Computed values

| formula | symmetry | system | theory | remark | result | expt. |
|---|---|---|---|---|---|---|
| half-Heusler ZrIrAs | F-43m | - | r²SCANh | - | calculated min. direct gap 1.20 eV; calculated SOC-corrected band gap 1.00 eV; ρ 10.45 g/cm^3; formation energy with respect to competing phases -85 meV atom⁻¹ | - |
| orthorhombic ZnY3C3 | No. 51 | - | r²SCAN+D4 | - | bulk modulus B0 83 GPa | - |
| (20-1)-oriented monoclinic Cd2Ge2SbAs3 surface | No. 5 | - | r²SCAN+rVV10 | - | surface energy 0.77 J/m^2 | - |
| (120)-oriented triclinic Ga8Ag7TlO16 surface | No. 1 | - | r2SCAN meta-GGA | - | surface energy 0.95 J/m^2 | - |
| monoclinic Hg8Mg7PbO16 | No. 12 | - | GGA-PBEsol | - | mean atomic volume 14.0 Å^3/atom | - |
| orthorhombic Pd2Mn | No. 65 | - | r2SCAN meta-GGA | - | modulus of elasticity in shear 60 GPa; elastic modulus 160 GPa | - |
| Pr3Si2S8I | C2/c | - | r²SCAN+rVV10 | - | ΔHf -1.72 eV per atom | - |
| cubic Zr3ScN | No. 221 | isolated Pt impurity | r2SCAN meta-GGA | - | E_sol(Pt) -1.96 eV; Pt dissolution enthalpy under solute-saturated conditions 0.83 eV; relaxation volume of the Pt solute -9.9 Å^3 | - |
| monoclinic Cd8Mg7GeSe8S8 | No. 8 | - | HSEsol | - | calculated band gap 2.18 eV | - |
| hexagonal Ga4TeSe3 | No. 186 | - | G0W0 with spin-orbit coupling | - | calculated band gap 1.52 eV | - |
| MoTe2 | P63/mmc | - | HSE06+D3 | - | mean atomic volume 22.9 Å^3/atom | volume 24.96 Å³/atom (diffraction) |
| (011)-oriented orthorhombic K2AsH surface | No. 63 | - | r2SCAN meta-GGA | - | surface energy 0.22 J/m^2 | - |
| (001)-oriented tetragonal Al2CuAgS4 surface | No. 121 | - | r2SCAN meta-GGA | - | surface energy 0.62 J/m^2 | - |
| monoclinic HgCu2SiTe2Se2 | No. 5 | H_{i} defect | r²SCAN+rVV10, against HSE06's band edges | - | deepest defect level measured from the nearest band edge 0.40 eV; defect donor level below the conduction band edge 0.40 eV; acceptor energy level EA measured from the top of the valence band 0.43 eV; formation energy of H_i⁺ at the VBM 1.30 eV | - |
| hexagonal InBiO2 | No. 194 | - | HSE06 hybrid DFT | - | total magnetic moment per atom 0.00 Bohr magnetons per atom | - |
| monoclinic Au2ReSc8 | No. 12 | - | r2SCAN meta-GGA | - | mean atomic volume 21.3 Å^3/atom | - |
| scheelite calcium tungstate | - | - | the study of doping limits (r²SCAN, against HSE06's band edges) | - | E_pin(p-type) − E_VBM 1.40 eV; n-type doping limit below the conduction band minimum 0.49 eV | - |
| orthorhombic CoMoB | No. 62 | - | r2SCAN meta-GGA | - | bulk modulus B0 329 GPa | - |
| tetragonal ZnCaSi2As4 | No. 82 | - | r2SCAN meta-GGA | - | calculated band gap 0.73 eV | - |
| orthorhombic Co17FeNd2Si8 | No. 69 | - | r2SCAN meta-GGA | - | bulk modulus B0 192 GPa | - |
| triclinic AlInCu2SeS3 | No. 1 | - | an optimally tuned hybrid (PBE-based, with a spin-orbit correction) | - | calculated Eg^dir − Eg (optimally tuned hybrid) 0.00 eV | - |
| orthorhombic Ta12Ag3LiO32 | No. 16 | - | HSE06 hybrid DFT | - | calculated band gap 3.77 eV | - |
| monoclinic Al2ZnSe2S2 | No. 5 | - | the study of doping limits (r²SCAN+rVV10, against HSE06's band edges) | - | n-type doping limit below the conduction band minimum 0.53 eV; E_pin(p-type) − E_VBM 0.98 eV | - |
| (2-1-12)-oriented trigonal Mn2CuO6 surface | No. 162 | - | r²SCAN+U+rVV10 | - | surface energy 1.09 J/m^2 | - |
| orthorhombic tin(II) oxide carbodiimide | No. 56 | - | r²SCAN+rVV10 | - | total magnetic moment per atom 0.00 Bohr magnetons per atom | - |
| orthorhombic NiGe | Pnma | (012) surface, slab: large | r2SCAN meta-GGA | - | ΔE_COOH* (r2SCAN) -0.92 eV; ΔE_HCOO* (r2SCAN) -1.86 eV; ΔEad(COOH) − ΔEad(HCOO) from DFT with r²SCAN 0.941 eV | - |
| rhombohedral Ga4Co5Mn | No. 166 | - | r2SCAN meta-GGA | - | mean atomic volume 11.7 Å^3/atom | - |
| (116)-oriented tetragonal Ir3WTi4 surface | No. 139 | - | r2SCAN meta-GGA | - | E_vac − EF 4.25 eV | - |
| (121)-oriented tetragonal Ag2Cu3 surface | No. 83 | - | RPBE | relaxed again to a volume 8% larger than its try's | H adsorption energy (RPBE) -0.09 eV; DFT-RPBE OH adsorption energy 0.22 eV; relative adsorption energy Ead(H) − Ead(OH) at the RPBE level -0.31 eV | - |
| Ag4Hg3Sn2Se9 | P1 | - | r²SCAN+rVV10 | - | modulus of elasticity in shear 11 GPa; elastic modulus 30 GPa | - |
| Rb3LiNb4(PO4)8 | P1 | - | HSE06 hybrid DFT | - | calculated band gap 4.39 eV | - |
| K2InBi | Pbcm | (110) surface | r2SCAN meta-GGA | - | r2SCAN-calculated hydrogen adsorption energy ΔE_H 0.09 eV; ΔE_OH* (r2SCAN) -0.88 eV; E_ads(H) − E_ads(OH) (r²SCAN) 0.97 eV | - |